Ga(NO2)(NO3)4 (C2): calculated and measured properties

Volume. Calculations give 12.42 Å³/atom with r²SCAN+D4 and 12.13 Å³/atom with r²SCAN+rVV10. Measurements give 12.78 Å³/atom (173 K, diffraction) and 12.78 Å³/atom (173 K, diffraction).